Simulation summary

| crystal | symmetry | expt. | functional | bulk modulus B [GPa] |
|---|---|---|---|---|
| wurtzite indium antimonide | - | InSb (F-43m): bulk modulus 46.6 GPa (300 K, from measured elastic constants) | r2SCAN+rVV10 | 46 |
| ErNiAl4 | Cmcm | - | r2SCAN | 103 |
| Pd2Te2Se | P21/m | - | r2SCAN | 67 |
| RhMo2Ta3 | P4/mmm | - | r2SCAN | 244 |
| Ga2Mg3La | C2/m | - | r2SCAN | 54 |
| YRhSi3 | I4mm | - | r2SCAN | 130 |
| Al4PtCoY2 | Amm2 | - | r2SCAN | 100 |
| Sn5Co2Sc4 | P2/m | - | r2SCAN | 78 |
| Ag5ScY4 | P4/mmm | - | r2SCAN | 75 |
| V2SeS3 | C2/m | - | r2SCAN+rVV10 | 38 |
| ZnPtZr | P-62m | - | r2SCAN | 160 |
| Sn4Pt2CaBa | Amm2 | - | r2SCAN | 60 |
| La3SnO | Imm2 | - | r2SCAN+rVV10 | 56 |
| TiZrC | Pmmn | - | r2SCAN | 136 |
| VIn2Te4 | P-3m1 | - | r2SCAN+rVV10 | 29 |
| Co4ScLaB4 | P4/mmm | - | r2SCAN | 168 |
| C8H7CoNO5 | P-1 | - | r2SCAN+rVV10 | 32 |
| V12O29 | P-1 | - | r2SCAN+U | 78 |
| InVHf2 | P4/mmm | - | r2SCAN | 117 |
| PtNb2Se4S2 | C2/m | - | r2SCAN+rVV10 | 42 |
| In4Mg3 | Cmmm | - | r2SCAN | 46 |
| rutile nickel fluoride | P42/mnm | bulk modulus 119 GPa | r2SCAN+U | 124 |
| AlInCu2S4 | I-4 | - | r2SCAN | 80 |
| V6CoNi | Pm-3 | - | r2SCAN | 222 |